{"formula": "Fe3Co2Pd2", "sg": "R3m", "xc": "EAM (force field)", "cell volume per atom [Å3/atom]": 12.5}
{"formula": "SrFeCO2", "sg": "P4/mmm", "xc": "SevenNet-0 (machine-learned potential)", "cell volume per atom [Å3/atom]": 11.8}
{"formula": "Ni2BiBr", "sg": "P-6m2", "case": "under 10 GPa pressure", "xc": "SevenNet-l3i5 (machine-learned potential)", "cell volume per atom [Å3/atom]": 17.0}
{"formula": "molybdenum diphosphide (MoP2)", "sg": "P63/mmc", "xc": "PBE", "cell volume per atom [Å3/atom]": 16.6}
{"formula": "CsCl-type cesium auride", "case": "+2% axial strain in the [110] direction", "xc": "PET-OMAD-S (machine-learned potential)", "cell volume per atom [Å3/atom]": 36.3, "experiment": "unstrained CsAu (Pm-3m): volume = 38.60 Å³/atom (293 K, diffraction)"}
{"formula": "ordered Mg0.5Zn0.5O", "sg": "P-4m2", "case": "-2% equibiaxial strain in (001)", "xc": "SevenNet-l3i5 (machine-learned potential)", "cell volume per atom [Å3/atom]": 12.2}
{"formula": "MnCoPtNi", "sg": "Pmmm", "case": "-0.75% equibiaxial strain in (100)", "xc": "PBEsol", "cell volume per atom [Å3/atom]": 11.8}
{"formula": "Hg2Mn2SeTe3", "sg": "P3m1", "xc": "PBE", "cell volume per atom [Å3/atom]": 29.0}
{"formula": "Ga2Al4AsPSb4", "sg": "P3m1", "case": "-1.6% biaxial strain in the (0001) plane", "xc": "PBE", "cell volume per atom [Å3/atom]": 26.7}
{"formula": "Mg6SnS4Te3", "sg": "Immm", "case": "-0.5% equibiaxial strain in (001)", "xc": "PBEsol", "cell volume per atom [Å3/atom]": 21.9}
{"formula": "AuCuSn2", "sg": "R3", "case": "-1% biaxial strain in the (0001) plane", "xc": "r2SCAN", "cell volume per atom [Å3/atom]": 20.6}
{"formula": "Y5LuTa2O14", "sg": "C2/m", "xc": "PBEsol", "cell volume per atom [Å3/atom]": 12.8}
{"formula": "FeOF", "sg": "Pmn21", "case": "-3.6% biaxial strain in the (001) plane", "xc": "PBEsol", "cell volume per atom [Å3/atom]": 10.4}
{"formula": "TiW2AlCo8", "sg": "P3m1", "xc": "EAM (force field)", "cell volume per atom [Å3/atom]": 13.0}
{"formula": "GeSi5C2", "sg": "Pmm2", "case": "+1% biaxial strain in the (001) plane", "xc": "GFN1-xTB (tight binding)", "cell volume per atom [Å3/atom]": 16.3}
{"formula": "SmSbTe", "sg": "P4/nmm", "case": "+2% equibiaxial strain in (110)", "xc": "PBE", "cell volume per atom [Å3/atom]": 31.3}